First-principles data

compound; symmetry; system; method; result; measured
In2Ga2S3Se; P3m1; +1.5% biaxial strain in the (0001) plane; HSE06@PBE; calculated min. direct gap 1.288 eV; -
MnP-type ZrTe; No. 62; under uniaxial strain of +0.5% in the [100] direction; PET-MAD-S 1.6 (machine-learned potential); volume 24.9 Å³ per atom; unstrained ZrTe (Pnma): volume = 24.20 Å³/atom (293 K, diffraction)
ordered Zr0.75Hf0.25O2; No. 123; -; LDA; E_form -3.80 eV per atom; -
Ti2Hf2C3N; No. 160; at 6 GPa; TPSS; DOS within ~0.2 eV of E_F 0.179 states/eV per atom; -